Calculated properties

r2SCAN gives In₅B₂AsSb₆ (R3m) a computed electronic band gap of 0.00 eV.
HSE06 gives MgSO₄ (I-4) (uniaxial [001] strain of +0.5%) a computed electronic band gap of 7.43 eV.
r2SCAN predicts that In₅GaAs₃PSb₂ (P1) ((010)-plane biaxial strain: +2.4%) has an a-axis lattice constant of 6.298 angstrom, a unit cell dimension b of 5.999 angstrom, a length of lattice vector c of 9.942 angstrom, a density of 5.325 g/cm³, an average nearest-neighbor distance ⟨dNN⟩ of 2.607 angstrom and a shortest Ga nearest-neighbour distance of 2.447 angstrom.
When LiCu2Ge (Fm-3m) is measured, the volume is 12.78 Å³/atom (diffraction). r²SCAN-L predicts that LiCu₂Ge (Fm-3m) has a V/N of 12.6 Å3/atom.
r2SCAN predicts that InAl4P4Sb (R3m) (-1.5% uniaxial strain along [11-20]) has a strain energy per atom of 1.887 meV/atom and a uniaxial stress (tension positive) of -1.752 GPa.
r2SCAN predicts that YSc₄InN₆ (Pm) has a directionally averaged hole effective mass (harmonic mean) of 0.489 m0, a maximum zone-centre vibrational frequency of the computational cell of 648.7 cm⁻¹ and a mixing enthalpy with respect to P2/m Sc₅InN₆ and P2/m Y₅InN₆ of 27.09 meV/atom.
Measurements on CaAgP (P-62m) find a volume of 19.93 Å³/atom (diffraction). PBEsol predicts that CaAgP (P6₃/mmc) has a V/N of 20.2 Å3/atom.
HSE06 gives Zr₂VIn (P4/mmm) a D(E) averaged from about 0.2 eV below to about 0.2 eV above EF of 0.758 states/eV per atom, an average Fermi velocity of 3.726 10⁵ m/s, a polycrystalline shear modulus in the Voigt-Reuss-Hill approximation of 34.46 GPa, a modulus of elasticity (Hill average) of 93.75 GPa, an elastic modulus C11 of 155.3 GPa and an elastic modulus C12 of 103.2 GPa.
PET-MAD-S 1.6 (machine-learned potential) predicts that Cu₂CdGeTe₂Se₂ (Fmm2) has a V/N of 25.9 Å3/atom.
LDA predicts that Sr₂Au (Cmce) has a D(E) averaged from about 0.2 eV below to about 0.2 eV above EF of 0.785 states/eV per atom.
PBEsol+U predicts that GaSbO₄ (P2/c) has a V/N of 10.7 Å3/atom.
LDA gives In₂Al₂N₃As (Pm) a V/N of 15.1 Å3/atom.
In experiments on HgS (P3221), the volume is 23.55 Å³/atom (diffraction). SCAN+rVV10 predicts that cinnabar (HgS) (P3221) has a V/N of 24.4 Å3/atom.
HSE06 predicts that YTa₃Al₈ (R3m) (fixed YZr₃Al₈ cell) has a computed electronic band gap of 0.00 eV.
Experiment gives BiTeCl (P63mc) a formation enthalpy of -165.2 kJ/mol (298 K, from decomposition vapour pressure data). LDA predicts that BiTeCl (P6₃mc) has a formation energy per atom of -0.65 eV per atom.
HSE06 gives Ba2Ag2SnAs (P-6m2) a computed electronic band gap of 0.00 eV.